| formula | symmetry | functional | result | expt. |
|---|---|---|---|---|
| Ba3Mn2O8 | R-3m | Boltzmann equation in r2SCAN+U | proportion of κ_lat due to intermode phonon tunnelling at 300 K (Boltzmann transport, r²SCAN+U) 31.71 %; average phonon linewidth-to-frequency ratio at 300 K from the Boltzmann transport equation with r2SCAN+U 7.18 % | - |
| TiSnO4 | Cmmm | Boltzmann equation in r2SCAN+U | proportion of κ_lat due to intermode phonon tunnelling at 300 K (Boltzmann transport, r²SCAN+U) 6.92 %; lattice thermal conductivity anisotropy κ_max/κ_min at 300 K (r2SCAN+U, BTE) 3.87; r2SCAN+U BTE phonon thermal conductivity κph in the direction of poorest heat conduction at 300 K 3.96 W m-1 K-1; average phonon linewidth-to-frequency ratio at 300 K from the Boltzmann transport equation with r2SCAN+U 6.33 %; r2SCAN+U BTE lattice thermal conductivity κ_lat at 300 K, averaged over x, y and z 9.18 W m-1 K-1 | - |
| magnesite (magnesium carbonate) | R3̄c, no. 167 | Boltzmann equation in r2SCAN+U | proportion of κ_lat due to intermode phonon tunnelling at 300 K (Boltzmann transport, r²SCAN+U) 2.47 %; lattice thermal conductivity anisotropy κ_max/κ_min at 300 K (r2SCAN+U, BTE) 1.01; r2SCAN+U BTE phonon thermal conductivity κph in the direction of poorest heat conduction at 300 K 17.67 W m-1 K-1; average phonon linewidth-to-frequency ratio at 300 K from the Boltzmann transport equation with r2SCAN+U 0.95 %; r2SCAN+U BTE lattice thermal conductivity κ_lat at 300 K, averaged over x, y and z 17.75 W m-1 K-1; average lattice thermal conductivity at 300 K for a grain size of 20 nm (r2SCAN+U) 8.57 W m-1 K-1 | thermal conductivity = 7.32 W/(m K) (polycrystal, 99% dense, 308 K, steady state) |
| tetragonal vanadyl molybdate (VMoO₅) | P4/n, no. 85 | Boltzmann equation in r2SCAN+U+rVV10 | proportion of κ_lat due to intermode phonon tunnelling at 300 K (Boltzmann transport, r²SCAN+U) 6.00 %; average phonon linewidth-to-frequency ratio at 300 K from the Boltzmann transport equation with r2SCAN+U 1.80 % | - |
| tetragonal copper aluminate (CuAl₂O₄) | I4₁/amd, no. 141 | Boltzmann equation in r2SCAN+U | proportion of κ_lat due to intermode phonon tunnelling at 300 K (Boltzmann transport, r²SCAN+U) 12.00 %; average phonon linewidth-to-frequency ratio at 300 K from the Boltzmann transport equation with r2SCAN+U 2.42 % | - |
| spinel magnesium chromite | - | Boltzmann equation in r2SCAN+U | proportion of κ_lat due to intermode phonon tunnelling at 300 K (Boltzmann transport, r²SCAN+U) 1.27 %; average phonon linewidth-to-frequency ratio at 300 K from the Boltzmann transport equation with r2SCAN+U 0.43 % | - |
| trigonal MnCeTeO₆ | P3̄1c, no. 163 | Boltzmann equation in r2SCAN+U | proportion of κ_lat due to intermode phonon tunnelling at 300 K (Boltzmann transport, r²SCAN+U) 7.16 %; average phonon linewidth-to-frequency ratio at 300 K from the Boltzmann transport equation with r2SCAN+U 2.15 % | - |
| triclinic bismuth nickelate | - | Boltzmann equation in r2SCAN+U | proportion of κ_lat due to intermode phonon tunnelling at 300 K (Boltzmann transport, r²SCAN+U) 12.27 %; mode-averaged phonon linewidth normalized by frequency at 300 K in r2SCAN with a Hubbard U correction 2.8 % | - |